Task: estimate the optB88-vdW result for Rh substituting for Ta in TaB2 [P-3m1] (1 in 18).
Answer: N(E) within ~0.4 eV of EF 0.272 states/eV per atom

Task: estimate the DFT-PBEsol result for monoclinic PdBa₂PH(010) [P2₁/m] (6.6 Å thick film).
Answer: computed energy band gap 0.8 eV

Task: estimate the DFT (LDA) result for the (010) surface of Cd4HgSeTe4 [Cm] (6.8 Å film).
Answer: γ_surf 0.4 J/m²

Q: What does DFT-PBEsol give for neutral V_Pb (site 1 of 3) in trigonal lead zirconium titanium oxide (Pb₃Zr₂TiO₉) [P3m1] (pure-element reservoirs, 30-atom supercell)?
A: The formation energy is 4.9 eV.

Q: What does MS2 give for monoclinic MoBr₂Cl₂ [C2/m]?
A: The magnetic moment per atom is 0.2 μ_B/atom.

Q: What does DFT-HSE06 give for a slab cut parallel to the (010) plane of lutetium yttrium oxide (LuYO₄) (slab thickness of about 7 Å, indexed in the ordered cell, Lu atoms nearest the surface replaced with La)?
A: The computed Eg (direct) is 3.967 eV.

Task: estimate the DFT-HSE06 result for hexagonal WPt₃ intermetallic [P6₃/mmc].
Answer: computed energy band gap 0.0 eV

Q: What does MS-PBEl give for C_P in B8 AlP (1 in every 18 substituted)?
A: The ΔE_sub is 2.2 eV.

Q: What does optB88-vdW give for a (101̄0) slab of rhombohedral PtPd₂Au intermetallic [R3̄m] (8.0 Å thick film)?
A: The N(E) within ~0.2 eV of EF is 1.509 states/eV per atom.

Task: estimate the DFT (LDA) result for N_O (site 1 of 3) in orthorhombic magnesium oxide (MgO) [Ibam] (1 in every 24 substituted).
Answer: net μ_spin per cell 1 μB and maximum atom-resolved spin moment 0.686 μB

Q: What does DFT-HSE06 give for tetragonal IrSn₄ intermetallic [P4/nbm]?
A: The computed energy band gap is 0.0 eV.
Experiment gives IrSn4 (I41/acd) a band gap of 0 eV (a metal, no gap).

Q: What does DFT-HSE06 give for a (010) slab of orthorhombic lead tin selenide (Pb₃Sn₂Se₅) [Immm] (9.1 Å thick film)?
A: The ionization potential (IP) is 4.5 eV.